DFT results

AuSb2S2 [P21/m] | r²SCAN+rVV10 | bulk modulus K: 21 GPa
triclinic ICl2 [P1, triclinic] | r²SCAN+rVV10 | hole effective mass at 14° from [1−11]: 3.0 m0 | valence-band hole effective mass at an angle of 13° to a: 3.8 m0 | hole effective mass at 15° from [1−1−1]: 20 m0
rhombohedral Ca2Y2Pt3 [R-3m, rhombohedral] | r2SCAN | imaginary part of the dielectric constant due to interband transitions at 3 eV: 4.9 | imaginary part of the dielectric constant due to interband transitions at 5 eV: 9.2
rhombohedral Y8NTe4Se3 [R-3m, rhombohedral] | r²SCAN+rVV10 | imaginary part of the dielectric constant due to interband transitions at 3 eV: 4.9 | imaginary part of the dielectric constant due to interband transitions at 5 eV: 8.2
monoclinic Ca2RhTaO6 [P21/c, monoclinic] | r2SCAN | computed electronic band gap: 1.57 eV
tetragonal BaLa2MnS5 [I4/mcm, tetragonal] | r²SCAN shifted to the HSE06 gap | refractive index for 589 nm light polarised normal to the c axis: 2.73 | refractive index nc at 589 nm: 2.77
orthorhombic CuTaVS4 [Imma, orthorhombic] | r2SCAN | enthalpy of formation: -1.05 eV/atom
cubic NiCu3 [Fm-3m, cubic] | r2SCAN | ε1 at 633 nm: -11 | imaginary part of the relative permittivity at 633 nm: 18
monoclinic PtSiBi [C2/m, monoclinic] | r2SCAN | occupation n_5d per Pt atom: 9.0 | barycentre of the filled part of the Pt 5d band referenced to the Fermi energy: -4.22 eV | occupation n_3p per Si atom: 2.6 | barycentre of the filled part of the Si 3p band referenced to the Fermi energy: -4.20 eV | occupation n_6s per Bi atom: 1.9 | barycentre of the filled part of the Bi 6s band referenced to the Fermi energy: -10.96 eV
trigonal Ce2PO2 [P-3m1, trigonal] | r2SCAN | average volume per atom: 18.3 Å³ per atom
monoclinic La4CN [P2/m, monoclinic] | r²SCAN+rVV10 | mean La Bader volume: 31.6 Å³ | mean C Bader volume: 17.7 Å³ | mean N Bader volume: 14.9 Å³
monoclinic AgV2S4 [C2/m, monoclinic] | r2SCAN | C46: -12.3 GPa
L12 scandium trialuminide | r2SCAN | elastic shear modulus: 79.7 GPa | Young's modulus: 186 GPa | Poisson ratio: 0.17 | D_calc: 3.06 g/cc | bulk modulus of elasticity: 94.1 GPa | universal anisotropy factor AU: 0.00; vs measured: shear modulus 68 GPa, Young's modulus 164.2 GPa (polycrystal, ultrasonic pulse echo), Poisson's ratio 0.22 (L1_2, 298 K), density 3.032 g/cm³ (X-ray density), bulk modulus 91.5 GPa (L12 ordered cubic, 298 K)
orthorhombic TiRu3O8 [Immm, orthorhombic] | r2SCAN | average Bader charge of Ti: 2.34 e | average Bader charge of Ru: 1.91 e | average Bader charge of O: -1.01 e
Cs2RuF6 [I4/mmm] | HSE06 | computed electronic band gap: 2.57 eV
ScTi2ZnC [P4/mmm] | r2SCAN | unscreened Drude plasma frequency ħω_p: 2.91 eV | minimum Drude plasma frequency over polarization directions: 2.61 eV | ħω of the lowest plasmon: 15.27 eV | absorptance averaged over the solar spectrum in the opaque limit: 51 % | luminous transmittance T_lum for a 10 nm thin film: 23 % | width of the hyperbolic region: 0.00 eV
rutile magnesium fluoride [P42/mnm, tetragonal] | r2SCAN | C11: 144 GPa | C12: 95.6 GPa | C13: 65.3 GPa | C33: 209 GPa | C44: 57.1 GPa | C66: 102 GPa; vs measured: C11 137 GPa (tetragonal, single crystal, 298 K), C12 90 GPa (298 K, ultrasonic pulse superposition), C13 61.5 GPa (tetragonal, single crystal, 298 K), C33 204.9 GPa (single crystal, 300 K), C44 55.2 GPa (single crystal, 298 K, ultrasonic pulse), C66 97.8 GPa (single crystal, 298 K, ultrasonic pulse)
monoclinic FrSbS2 [C2/c, monoclinic] | r²SCAN+rVV10 | ΔE(VB1–VB2): 0.28 eV
SrFeRhO6 [P312] | r²SCAN+U | electron density-of-states effective mass: 13 m0 | effective density of states for electrons at T = 300 K: 1.2e+21 cm^-3 | CB1–CB2 separation within the CBM spin channel: 0.15 eV | mh: 12 m0 | hole DOS effective mass: 11 m0 | VB effective density of states at 300 K: 9.2e+20 cm^-3
trigonal MgCo(OH)2Cl2 [P3m1, trigonal] | r²SCAN+U+rVV10 | average volume per atom: 12.5 Å³ per atom
K4NaNi3F12 [Im-3m] | r²SCAN+U | average volume per atom: 13.2 Å³ per atom
orthorhombic Mg6RhPd5 [Cmmm, orthorhombic] | r2SCAN | R(450 nm): 56 % | R(550 nm): 62 % | R(633 nm): 65 % | R(650 nm): 65 %
tetragonal La4ScZn [P4/mmm, tetragonal] | r2SCAN | N_5d(EF) of La in states/(eV·La atom): 0.99 | N_4f(EF) of La in states/(eV·La atom): 0.11 | N_3d(EF) of Sc in states/(eV·Sc atom): 0.95 | N_3d(EF) of Zn in states/(eV·Zn atom): 0.014
orthorhombic La2Au3Ga5 [Ibam, orthorhombic] | r2SCAN | R(450 nm): 50 % | R(550 nm): 52 % | R(633 nm): 54 % | R(650 nm): 54 %
monoclinic Sc2Zn3Ga2 [C2/m, monoclinic] | r2SCAN | average volume per atom: 17.0 Å³ per atom
triclinic KNi3AlSi3O10(OH)2 [P1, triclinic] | r²SCAN+U | out-of-plane (⊥ ab) electron effective mass m*: 0.63 m0 | me* perpendicular to that axis: 0.48 m0
monoclinic NaAg(CN)2 [C2/c, monoclinic] | r2SCAN | electric field gradient Vzz at C: -6.43 ×10²¹ V/m² | quadrupole asymmetry parameter for carbon: 0.00 | electric field gradient Vzz at N: -7.68 ×10²¹ V/m² | quadrupole asymmetry parameter for nitrogen: 0.01 | magnitude of the N quadrupole coupling constant: 3.80 MHz | highest N NQR frequency: 2.86 MHz
monoclinic Co2Ni5Pd4 [C2/m, monoclinic] | r2SCAN | ρ × λ (worst axis): 9.87 ×10⁻¹⁶ Ω m² | transport spin polarization: 55 %
monoclinic lanthanum indate (LaInO3) [P21/m, monoclinic] | r2SCAN | mean La Bader volume: 19.0 Å³ | mean In Bader volume: 14.9 Å³ | mean O Bader volume: 15.9 Å³
Tl3Pb2SbS6 [C2/m] | r²SCAN+rVV10 | mean Tl Bader volume: 29.4 Å³ | mean Pb Bader volume: 24.6 Å³ | mean Sb Bader volume: 15.8 Å³ | mean S Bader volume: 27.0 Å³
monoclinic SrLaAuTe3 [P21/m, monoclinic] | r²SCAN+rVV10 | average volume per atom: 33.2 Å³ per atom
tetragonal VPd14Al [P4/mmm, tetragonal] | r2SCAN | magnetic moment per atom: 0.06 μB/atom